First-principles data

compound & symmetry & functional & mean atomic volume [Å³/atom] & experiment \\
\hline
TaRe2Si & Fm-3m & r2SCAN & 14.7 & - \\
Be3N2 & Ia-3 & r2SCAN+rVV10 & 6.7 & volume = 6.75 Å³/atom (diffraction) \\